{"formula": "WO2Cl2", "sg": "Pmc21", "case": "-3% uniaxial strain along [100]", "observed": "unstrained WO2Cl2 (Cc): band gap 2.8 eV (UV-vis diffuse reflectance)", "xc": "LDA", "calculated smallest direct gap [eV]": 1.700}
{"formula": "LuAlO3", "sg": "R32", "xc": "PBE", "calculated smallest direct gap [eV]": 4.427}